Within DFT (PBEsol), Cd_Zn in Zn3Ga5 in R-3m, no. 166 (1-in-12 replacement) is found to have a DOS within ~0.4 eV of E_F of 0.361 states/eV per atom.
Neutral Y on the Ra site in MoO₆Ra₂Y in Fm-3m (30-atom supercell) was studied in hybrid DFT (HSE06), where its DOS within ~0.4 eV of E_F equals 0.367 states/eV per atom.
La2H5 in I41/amd, no. 141 was studied in BLYP, where its DOS within ~0.4 eV of E_F equals 0.211 states/eV per atom.
Within r2SCAN+rVV10, niobium triselenide (NbSe3) in P21/m, no. 11 is found to have a DOS within ~0.4 eV of E_F of 0.308 states/eV per atom.
Within DFT (PBEsol), Cu_Ni (next to 3 Fe and 9 Ni) in Fe3Co3Ni4 in P3m1, no. 156 (with 25% copper) is found to have an a-axis lattice constant of 2.463 angstrom, a length of lattice vector c of 20.33 angstrom, a mean distance between the dopant and its 12 nearest neighbours of 2.497 angstrom and a relative change in volume per atom of 0.815 %.
An ultrathin sheet of VTe2H in R3m, no. 160 (1-layer) was studied in DFT-LDA (remark: doubtful: it includes the strain energy of another functional's geometry), where its formation energy from the elements equals -0.32 eV/atom.
Within DFT (r2SCAN), the (10-10) surface of wurtzite InN in P63mc (9.2 Å film) is found to have an ionization energy of 5.22 eV.
The (100) surface of InGa4Sb5 in I-4 (9.8 Å film) was studied in hybrid DFT (HSE06), where its EA equals 3.82 eV.
Within r2SCAN+rVV10, Co4CuAl5 in P4/mmm, no. 123 (remark: doubtful: it includes the strain energy of another functional's geometry) is found to have a formation energy from the elements of -0.48 eV/atom.
Within DFT (PBEsol), a slab cut parallel to the (001) plane of TiTaSn (ca. 7 Å thick) is found to have a DOS within ~0.2 eV of E_F of 0.737 states/eV per atom.
The (11-20) facet of hexagonal perovskite rubidium cobalt trichloride in P63/mmc, no. 194 (10.4 Å thick) was studied in DFT (PBEsol), where its E_surf equals 0.17 J/m².
Ga3Al2P5 in C2, no. 5 was studied in hybrid DFT (HSE06), where its a-axis lattice constant equals 12.23 angstrom, its cell length b equals 5.470 angstrom, its length of lattice vector c equals 8.648 angstrom, its crystallographic density D_x equals 3.393 g cm⁻³, its avg. NN distance r_NN equals 2.368 angstrom and its lattice angle β of the conventional cell equals 135.0 deg.
S_O (site 1 of 3) in Ruddlesden–Popper K2SrTa2O7 (1-in-14 replacement) was studied in DFT (r2SCAN), where its theoretical largest energy gap near the Fermi level equals 2.141 eV and its theoretical HOMO-LUMO gap equals 2.141 eV. When K2SrTa2O7 (I4/mmm) is measured, the optical gap is 3.8 eV (roughly, at an unstated temperature, by diffuse reflectance, on a powder).
The (001) surface of FePTe in P21/c (5.5 Å film) was studied in DFT-LDA, where its theoretical band gap E_g equals 0.00 eV.
Within DFT (PBEsol), the (11-20) facet of CdGaAsS in R3m, no. 160 (4.0 Å thick) is found to have a theoretical band gap E_g of 2.20 eV.
Within DFT (r2SCAN), Ga_Al (4-fold site) in In4Al2N5As in Cm, no. 8 (1-in-6 replacement) is found to have a DOS within ~0.4 eV of E_F of 0.062 states/eV per atom.
Within vdW-DF-cx, VIrRh4 in Cmmm is found to have a theoretical band gap E_g of 0.00 eV.
Hf4Ti3CN6 in R3m, no. 160 was studied in DFT (PBEsol), where its DOS within ~0.4 eV of E_F equals 0.337 states/eV per atom.
The (001) facet of V3Ru in Cmcm, no. 63 (4.2 Å thick) was studied in DFT (PBEsol), where its theoretical band gap E_g equals 0.00 eV.
Within SG4, BaCaCdAsBi in Cmc21, no. 36 is found to have a theoretical E_g (direct) of 0.164 eV.
Within MS-B86bl, the (11-20) facet of SrY2S3 in P-3m1, no. 164 (7.9 Å thick) is found to have a DOS within ~0.2 eV of E_F of 0.467 states/eV per atom.
Within DFT (r2SCAN), V2W5 in C2/m, no. 12 is found to have a separation of the closest pair of atoms of 2.676 angstrom.
Within DFT (PBEsol), neutral V_Cs in CsLaIn2Br6 in R3, no. 146 (simulation box of 40 atoms) is found to have a theoretical largest energy gap near the Fermi level of 1.771 eV and a theoretical HOMO-LUMO gap of 0.000 eV.
Re substituting for Si in CdI2-type SiS2 in P-3m1 (1 in 24) was studied in mBEEF, where its total magnetic moment per cell equals 3.002 Bohr magnetons and its maximum site-projected spin moment equals 2.198 Bohr magnetons.